When SrMg$_2$P$_2$O$_8$ [R-3] (with the lattice vectors of BaMg$_2$P$_2$O$_8$) is calculated with B3LYP, the calculated band gap is 7.39 eV.
When AuHg$_2$BSe$_4$ [I-4] is calculated with TM, the formation energy is 0.01 eV/atom.
As measured, unstrained CuGaO2 (rhombohedral delafossite, R-3m) has a highest zone-centre phonon of 729 cm⁻¹ (Raman spectroscopy). When delafossite CuGaO2 [R-3m] (+1% biaxial strain in the (10-10) plane, other dimensions held) is calculated with r2SCAN meta-GGA (remark: without LO-TO splitting), the highest zone-center phonon is 700 cm-1.
When Ca2Rh3Ni [R-3m] (-1% uniaxial strain along [1-100]) is calculated with r2SCAN meta-GGA, the lowest optical phonon at the zone centre (negative if imaginary) is 100.3 cm⁻¹.
When NbTi2Ru [P4/mmm] is calculated with PET-OMat-S (machine-learned potential), the formation energy is -0.36 eV/atom.
When Ir$_2$SnPb$_3$ [Pn-3m] is calculated with r2SCAN meta-GGA, the lattice constant a is 6.580 Å, the density is 13.11 g/cm³, the mean distance to the nearest neighbour is 2.849 Å, the shortest distance from Ir to its first shell of neighbours is 2.849 Å and the longest distance from Ir to its first shell of neighbours is 2.849 Å.
We ran PET-MAD-S 1.6 (machine-learned potential) on Li$_3$H$_2$F [Immm] (remark: without LO-TO splitting) and found that its highest zone-center phonon is 1022 cm-1.
When TiRu$_7$ [P-6m2] is calculated with SevenNet-0 (machine-learned potential), the formation energy is -0.03 eV/atom.
When HfAu4Si [Cmmm] is calculated with DFT (PBEsol) (remark: without LO-TO splitting), the highest zone-center phonon is 149 cm-1.
We ran HSE06 hybrid DFT on Sc2ZrN3 [I4/mmm] and found that its volume is 11.5 Å³/atom.
When AuCu5In2 [I4/mmm] is calculated with DFT (PBEsol), the density of states within about 0.2 eV of the Fermi level is 0.285 states/eV per atom, the shear modulus (Hill average) is 40.47 GPa, the Young's modulus (Hill average) is 110.4 GPa, the elastic constant C11 is 189.7 GPa, the elastic constant C12 is 94.61 GPa and the elastic constant C13 is 124.7 GPa.
We ran r2SCAN meta-GGA on WTaAl2 [Cmmm] and found that its density is 10.94 g/cm³, its mean distance to the nearest neighbour is 2.765 Å, its lattice constant a is 5.530 Å, its lattice constant b is 8.304 Å, its lattice constant c is 2.769 Å and its mean distance from the W site to its 12 nearest neighbours is 2.824 Å.
We ran DFT (PBEsol) on HfTiCu [I4mm] (-3% [100] uniaxial strain) and found that its lowest optical phonon at the zone centre (negative if imaginary) is 139.2 cm⁻¹.
When KPN2 [No. 227] is calculated with DD-PBE0, the calculated band gap is 4.64 eV.
When CuSc$_3$As$_2$Te$_2$ [P-4m2] is calculated with r2SCANh, the calculated smallest direct gap is 1.658 eV.
When CrB2 [R-3m] (on the lattice of MoB2) is calculated with LDA (VWN), the density of states within about 0.2 eV of the Fermi level is 0.545 states/eV per atom.